Simulation summary

Task: estimate the DFT (r2SCAN) result for the tetragonal Zr2TiCu (1 1 0) surface (P4/mmm, no. 123) (8.7 Å thick film).
Answer: mean distance to the nearest neighbour 2.722 Å, distance between the film's outermost nuclei 6.691 Å and shortest distance between two atoms 2.676 Å

Q: What does DFT (r2SCAN) give for the hexagonal SrAuAs (11-20) surface (P-6m2, no. 187) (6.6 Å thick film)?
A: The surface energy is 0.81 J/m2.

Q: What does DFT (PBEsol) give for the trigonal CdTiTeO6 (11-20) surface (P312, no. 149) (7.7 Å thick film)?
A: The ionization energy is 7.38 eV.

Q: What does HISS give for the rhombohedral Co4ZnGa3 (11-20) surface (R-3m, no. 166) (8.0 Å thick film)?
A: The computed band gap is 0.00 eV.

Q: What does mTASK give for tetragonal ordered Sn0.375Si0.625 (I-42m, no. 121)?
A: The computed widest gap near the Fermi level is 1.226 eV and the computed gap between filled and empty levels is 1.226 eV.

Q: What does PET-MAD-S 1.6 (machine-learned potential) give for As on the P site (AsP) in monoclinic Y4PSe2S (P2/m, no. 10) (substitution level 1/4)?
A: The substitution energy is 0.28 eV.

Q: What does revPBE0 give for Pt on the Sc site (PtSc) in delafossite ScCuO2 (R-3m, no. 166) (substitution level 1/7) (remark: doubtful)?
A: The computed widest gap near the Fermi level is 2.023 eV and the computed gap between filled and empty levels is 2.023 eV.
In the lab, undoped ScCuO2 (3-layer polytype, R-3m) shows an optical gap of 3.88 eV (powder, UV-vis absorption spectra).

Q: What does DFT (PBEsol) give for the orthorhombic Ca2Al3 (1 0 0) surface (Fdd2, no. 43) (7.6 Å thick film)?
A: The work function is 3.10 eV.

Task: estimate the vdW-DF3-opt1 result for orthorhombic In2AlP3 (Cmc2_1, no. 36).
Answer: computed smallest direct gap 1.115 eV

Q: What does DFT (PBEsol) give for orthorhombic Li8SnGeO8 (Amm2, no. 38)?
A: The highest zone-centre vibration of the computed cell is 720.9 cm⁻¹ and the energy of mixing from Li4GeO4 and Li4SnO4 in the Cmcm structure is 4.099 meV/atom.

Task: estimate the SevenNet-l3i5 (machine-learned potential) result for a neutral Ti vacancy defect (VTi) (14-fold site) in tetragonal Ti3PtO (I4/mcm, no. 140) (40 atoms per supercell, pure elements as reference).
Answer: formation energy 1.12 eV

Task: estimate the DFT (r2SCAN) result for Sn on the Bi site (SnBi) in monoclinic LaGaSbBi (P2_1, no. 4) (substitution level 1/8) (remark: doubtful).
Answer: substitution energy 0.29 eV

Task: estimate the DFT (r2SCAN) result for the tetragonal RuIr (1 1 0) surface (I4_1/amd, no. 141) (5.4 Å thick film).
Answer: density of states within about 0.2 eV of the Fermi level 1.147 states/eV per atom

Task: estimate the PBEsol+DMFT result for monoclinic Ti2CPb (C2/m, no. 12).
Answer: largest lasting moment of a d shell in the paramagnet 0.131 μB, largest instantaneous moment of a d shell 1.580 μB and mass enhancement of the quasiparticles 1.142

Q: What does DFT (r2SCAN) give for the trigonal CuZnOS (11-20) surface (P3m1, no. 156) (5.0 Å thick film)?
A: The work function is 5.75 eV.

Q: What does DFT (PBEsol) give for rhombohedral Na4In3RhSe8 (R-3m, no. 166) (remark: doubtful)?
A: The static dielectric constant is 19.3.